Computed values

* AlSb (space group F-43m), +1.6% uniaxial strain along [110], other dimensions held: PBE+D3(BJ) energy relative to the unstrained cell 2.220 meV/atom, uniaxial stress, positive in tension 1.526 GPa
* Nb2Se5 (space group I4/mmm): DFT (PBEsol) lattice constant a 6.759 Å, lattice constant c 11.94 Å, density 3.537 g/cm³, mean distance to the nearest neighbour 2.429 Å, shortest distance from Se to its first shell of neighbours 2.383 Å, longest distance from Se to its first shell of neighbours 2.464 Å
* Y2GeSiO7 (space group Cm): WC calculated smallest direct gap 4.477 eV
* ordered MoS1.5Se0.5 (space group P3m1), under uniaxial strain of +1.2% in the [11-20] direction: PET-MAD-S 1.6+D3(BJ) (machine-learned potential) volume 18.6 Å³/atom
* AlH3 (space group R-3c), -1% uniaxial strain along [0001]: DFT (PBE) (remark: without LO-TO splitting) top optical phonon 1994 cm-1
* WSb2 (space group Pnnm): DFT (PBE) (remark: doubtful: it includes the strain energy of another functional's geometry) energy of formation 0.40 eV/atom
* Ni3CdO4 (space group C2/m), sheared by +2.25% between the [100] and [001] axes: DFT (PBE) density of states within about 0.4 eV of the Fermi level 0.199 states/eV per atom, largest spin moment on one atom 1.550 μB
* SiO2 (silica) (space group P6222): Vashishta (force field) volume 13.3 Å³/atom; vs experimental value: volume 13.23 Å³/atom (diffraction)
* V2La2O7 (space group I41/a): PBE+U net moment 0.18 μB/atom
* α-Zr2N2S, +2.4% equibiaxial strain in (11-20): DFT (PBE) (remark: without LO-TO splitting) top optical phonon 563 cm-1
* InAlN2 (space group R3m), -0.8% uniaxial strain along [0001]: revTPSS calculated band gap 0.40 eV; vs experimental value: Al0.5In0.5N (alloy, wurtzite, P63mc): optical gap 2.56 eV (film, sputtered on sapphire, degenerate n-type 10^20-10^21 cm-3, Burstein-Moss shifted)
* TaN (tantalum nitride) (space group P63/mmc): DFT (PBEsol) density 15.47 g/cm³, mean distance to the nearest neighbour 2.198 Å, lattice constant a 2.946 Å, lattice constant c 5.565 Å, mean distance from the Ta site to its 6 nearest neighbours 2.198 Å; vs experimental value: a = 3.048, c = 4.918 Å (diffraction); TaN (phase not stated): density 13.7 g/cm³
* ordered W0.75Mo0.25O3 (space group P4), under uniaxial strain of +2% in the [001] direction: DFT (PBEsol) energy relative to the unstrained cell 2.258 meV/atom, uniaxial stress, positive in tension 2.670 GPa
* PbCdZn2 (space group F-43m): PBE+D3(BJ) volume 21.4 Å³/atom
* Al3SbP2As2 (space group Fmm2): PBEsol+SOC (remark: doubtful: it includes the strain energy of another functional's geometry) energy of formation -0.19 eV/atom
* NaH2P3O9 (space group P-1), at the lattice parameters of NaH2As3O9: DFT (r2SCAN) mean distance to the nearest neighbour 1.459 Å, mean distance from the P site to its first shell of neighbours 1.621 Å